1. GaAlN2 [P3m1], +1.5% biaxial strain in the (0001) plane: PET-OMat-S (machine-learned potential) V/N 11.4 Å3/atom
2. niobium vanadium oxide (NbV2O6) [P-3m1, no. 164], using the NbZr2O6 cell parameters: PBE (remark: doubtful) maximum atom-resolved spin moment 1.290 μB
3. ordered Sn0.1875Si0.3125Ge0.5 [Cm, no. 8], ordered Cm structure with 46% unlike-atom pairs: PET-OMat-S (machine-learned potential) energy difference ΔE with respect to the Cm arrangement having 50% dissimilar-atom pairs 15.79 meV/atom
4. rock salt HfC: r2SCAN V/N 12.4 Å3/atom
5. titanium ruthenium oxide (TiRuO3) [R3c, no. 161]: r2SCAN calculated band gap 0.64 eV
6. B2 AlRu [Pm-3m]: PBEsol density ρ 8.038 g/cm³, average nearest-neighbor distance 2.580 angstrom, cell length a 2.980 angstrom, mean Al-site bond distance (CN = 8) 2.580 angstrom [observed: density 7.95 g/cm³ (B2), a = 2.992 Å (diffraction)]
7. GeSSe [P6_3mc, no. 186]: PET-OMat-S+D3(BJ) (machine-learned potential) K0 38 GPa
8. wurtzite HgSe: PBEsol (remark: without LO-TO splitting) maximum zone-center phonon frequency (no LO-TO splitting) 175 cm^-1 [observed: HgSe (F-43m): highest zone-centre phonon 133 cm⁻¹ (90 K, Raman scattering)]
9. Ti-Co-Al compound Ti4Co7Al6 [Im-3m, no. 229]: AM05 net magnetic moment μ 0.11 μB/atom
10. calcium vanadium sulfide (Ca3VS4) [Pm-3m, no. 221]: PBEsol net magnetic moment μ 0.00 μB/atom
11. MgZn3O4 [Amm2], +2.25% uniaxial strain along [001], other dimensions held: r2SCAN+D4 calculated band gap 1.64 eV [observed: MgZn3O4 (alloy, P63mc): band gap 3.83 eV (film, optical absorption)]
12. InAlPSb [P3m1, no. 156], (11-20) biaxial strain, ε = -2%: rev-vdW-DF2 electronic DOS in a window of about ±0.2 eV centered on the Fermi energy 0.101 states/eV per atom, energy difference ΔE with respect to the unstrained lattice 6.376 meV/atom, ⟨σ∥⟩ (tension positive) -1.863 GPa
13. Nd-Fe-Co-Al compound Nd3Fe2CoAl6 [R-3m, no. 166]: PBE E_f -0.34 eV per atom
14. Cd4MnTe5 [Imm2]: LDA+U net magnetic moment μ 0.50 μB/atom
15. MgGe2WO5 [P3m1, no. 156]: vdW-DF-cx (remark: doubtful: it includes the strain energy of another functional's geometry) E_f -1.43 eV per atom
16. ordered W0.5Mo0.5Si2 [P4/mmm, no. 123]: PBE E_f -0.41 eV per atom
17. Ag-In-Sn compound Ag6InSn [P4/mmm, no. 123]: LDA electronic DOS in a window of about ±0.2 eV centered on the Fermi energy 0.299 states/eV per atom
18. bismuth indium gallium oxide (Bi2InGaO6) [P-6m2, no. 187]: GW (G₀W₀@PBE) calculated band gap 2.03 eV
19. CuAu-type In0.5Ga0.5As, +1.6% (001) biaxial strain, out-of-plane dimension fixed: HSE06 calculated band gap 0.48 eV [observed: unstrained In0.5Ga0.5As (alloy, F-43m): band gap 0.75 eV]
20. Ag4TeO5 [P-1, no. 2]: SevenNet-0 (machine-learned potential) V/N 14.9 Å3/atom
21. CuAu-ordered InGaSb2 [P-4m2]: PET-OMAD-S+D3(BJ) (machine-learned potential) V/N 30.3 Å3/atom
22. CdSiSe3 [Cm], at 1.5 GPa: rVV10 calculated minimum direct band gap 0.334 eV
23. Li-Au compound Li2Au [I4/mcm, no. 140]: SCAN V/N 17.3 Å3/atom
24. MoPI [P-6m2]: PBE net magnetic moment μ 0.32 μB/atom
25. Sn2GeSiO8 [Cmmm, no. 65]: PBEsol (remark: without LO-TO splitting) maximum zone-center phonon frequency (no LO-TO splitting) 801 cm^-1
26. rubidium nitride (RbN2) [I4/mmm, no. 139]: PBEsol+D3(BJ) V/N 20.0 Å3/atom
27. lanthanum indium antimonide (LaInSb) [I4_1md, no. 109]: r2SCAN+rVV10 E_f -0.74 eV per atom
28. strontium titanium zirconium oxide (SrTi2ZrO6) [P4/mmm, no. 123]: PBE cell length a 3.909 angstrom, cell parameter along the c axis 7.727 angstrom, density ρ 5.212 g/cm³, average nearest-neighbor distance 2.083 angstrom, shortest bond length from Sr to its first coordination sphere 2.764 angstrom, d_max from Sr to its first coordination shell 2.895 angstrom
29. cubic Ti2C, (001) biaxial strain, ε = -1%: SevenNet-0 (machine-learned potential) V/N 13.3 Å3/atom
30. Sc6InN7 [R-3m], +2.25% uniaxial strain along [11-20], other dimensions held: LDA calculated band gap 0.19 eV
31. lithium calcium fluoride (LiCaF3) [Cmcm, no. 63]: HSE06@PBE calculated minimum direct band gap 8.782 eV
32. GeTe, isolated sheet: r2SCAN minimum optical phonon frequency ω_min at the Γ point (imaginary modes negative) 60.99 cm^-1